DFT results

| Crystal | Space group | Case | Theory | Remark | Result | lab value |
|---|---|---|---|---|---|---|
| orthorhombic TaWO₄ | Cmmm, No. 65 | at 5 GPa | PBEsol | - | cell volume per atom 11.2 A^3/atom | - |
| Pb5Zn3S7Se | P3m1 | - | HSE06@PBE | - | calculated energy band gap 1.31 eV | - |
| cubic Mo₄GaSe₈ | - | - | PBEsol | - | a 10.12 Å; D_calc 6.957 g/cm³; mean distance to the closest neighbouring atom 2.438 Å; min. Ga–1NN distance 2.411 Å; longest Ga–X distance (X = first-shell neighbor) 2.411 Å | a = 10.175 Å (300 K, X-ray powder diffraction) |
| tetragonal Ba₃Sn₂ | P4₃2₁2, No. 96 | +1% uniaxial strain along [001], other dimensions held | PBE0@PBE | doubtful: the k-points may have missed a band edge, or a crossing of bands | calculated energy band gap 1.45 eV | - |
| tetragonal PtS (platinum(II) sulfide) | P4₂/mmc, No. 131 | +1% biaxial strain in the (001) plane | optB88-vdW | - | strain-induced change in total energy 1.899 meV/atom; mean in-plane normal stress in the tension-positive convention 1.600 GPa | - |
| hexagonal LaAl₂P | P6₂22, No. 180 | - | MACE-MPA-0 (machine-learned potential) | - | lowest ω_opt(Γ) (< 0 if imaginary) -85.26 cm^-1 | - |
| orthorhombic Sn₂CSe₆ | C222, No. 21 | - | PBE | - | D_calc 3.800 g/cm³; mean distance to the closest neighbouring atom 2.270 Å; a 6.608 Å; unit cell dimension b 13.11 Å; unit-cell edge length c 7.298 Å; mean radius of the first coordination shell around the selenium site 2.302 Å | - |
| trigonal Ru₂PtAg | P3m1, No. 156 | - | r2SCAN | - | calculated energy band gap 0.00 eV | - |
| tetragonal SrFeCO₂ | P4/mmm, No. 123 | -1.5% uniaxial strain along [001] | revTPSS | - | magnetic moment 0.34 μB/atom | - |
| HfZrTi2O8 | Cmm2 | +1% uniaxial strain along [100] | PET-MAD-S 1.6 (machine-learned potential) | - | cell volume per atom 11.6 A^3/atom | - |
| BiTeCl (bismuth tellurochloride) | - | sheet, -1.6% uniaxial strain along a shortest lattice vector | SevenNet-0 (machine-learned potential) | - | lowest ω_opt(Γ) (< 0 if imaginary) 58.19 cm^-1 | - |
| rhombohedral TaW₆Mo | R-3m, No. 166 | - | optB88-vdW | - | density of states within about 0.2 eV of the Fermi energy 0.407 states/eV per atom | - |
| MnFe2PdNi2 | Cm | - | SevenNet-l3i5 (machine-learned potential) | - | cell volume per atom 12.5 A^3/atom | - |
| monoclinic As₂Se₃ (arsenic triselenide) | C2/m, No. 12 | +2% biaxial strain in the (100) plane, other dimensions held | PET-OMat-S+D3(BJ) (machine-learned potential) | - | lowest ω_opt(Γ) (< 0 if imaginary) 60.41 cm^-1 | - |
| 8H-zinc sulfide | P6₃mc, No. 186 | +1% biaxial strain in the (0001) plane | PBEsol | - | a 3.826 Å; unit-cell edge length c 24.61 Å; D_calc 4.149 g/cm³; mean distance to the closest neighbouring atom 2.325 Å; min. S–1NN distance 2.323 Å; longest S–X distance (X = first-shell neighbor) 2.334 Å | unstrained ZnS (8H, P63mc): a = 3.82, c = 24.96 Å; unstrained ZnS (wurtzite, P63mc): density 4.1 g/cm³ (synthetic) |
| C16 Zr₂Ni | - | +3% biaxial strain in the (001) plane | PBE | - | cell volume per atom 19.0 A^3/atom | unstrained Zr2Ni (I4/mcm): volume 18.47 Å³/atom (diffraction) |